{"formula": "SeTe5Zr3", "sg": "P3m1, No. 156", "case": "+0.8% (0001) biaxial strain", "xc": "HSE06+D3(BJ)", "atomic volume [Å^3/atom]": 27.5}
{"formula": "GeMgS2", "sg": "P63mc, No. 186", "xc": "rVV10", "atomic volume [Å^3/atom]": 23.4}
{"formula": "InN6Sc5", "sg": "P2/m, No. 10", "xc": "DFT (PBEsol)", "atomic volume [Å^3/atom]": 11.4}
{"formula": "ordered Zr0.5Ti1.5N2O", "sg": "Amm2, No. 38", "xc": "MACE-MPA-0 (machine-learned potential)", "atomic volume [Å^3/atom]": 15.4}
{"formula": "AlGa2Ta", "sg": "I-4m2, No. 119", "xc": "DFT (r2SCAN)", "atomic volume [Å^3/atom]": 15.5}
{"formula": "B2Co3Y", "sg": "P6/mmm, No. 191", "xc": "HSEsol", "atomic volume [Å^3/atom]": 10.3, "expt.": "volume = 11.18 Å³/atom (diffraction)"}
{"formula": "Ba2LaO6Sb", "sg": "R-3, No. 148", "xc": "PET-OMAD-S (machine-learned potential)", "atomic volume [Å^3/atom]": 16.2}
{"formula": "Cl6InKRb2", "sg": "R-3, No. 148", "xc": "DFT (PBEsol)", "atomic volume [Å^3/atom]": 31.2}